Al2Ga2N3P (Cmm2, no. 35), Er substitutional on Al, 1-in-8 replacement
functional: PBE0
calculated largest energy gap near the Fermi level: 1.823 eV
calculated energy separation between the highest filled and lowest empty states: 1.823 eV
total spin magnetic moment of the cell: 3 μ_B
max. atomic spin moment ms: 2.969 μ_B

TaBi3O7 (C2221, no. 20)
functional: r2SCAN
calculated largest energy gap near the Fermi level: 2.754 eV
calculated energy separation between the highest filled and lowest empty states: 2.754 eV

RbNaSe (P4/nmm), neutral O interstitial, 24-atom cell
functional: M05-2X
calculated largest energy gap near the Fermi level: 5.180 eV
calculated energy separation between the highest filled and lowest empty states: 5.180 eV

HZn2BO4 (P21, no. 4), Cu substitutional on Zn (site 2 of 2), 1-in-8 replacement
functional: HSE12s
calculated largest energy gap near the Fermi level: 4.838 eV
calculated energy separation between the highest filled and lowest empty states: 4.838 eV
total spin magnetic moment of the cell: 1 μ_B
max. atomic spin moment ms: 0.851 μ_B
experiment: undoped HZn2BO4 (P21): band gap = 5.33 eV (powder, 295 K, diffuse reflectance)